First-principles data

half-Heusler ThPtSn by DFT (r2SCAN) => density 11.54 g/cm³, mean distance to the nearest neighbour 2.943 Å, lattice constant a 6.797 Å, mean distance from the Pt site to its 8 nearest neighbours 2.943 Å; vs experiment: a = 6.736 Å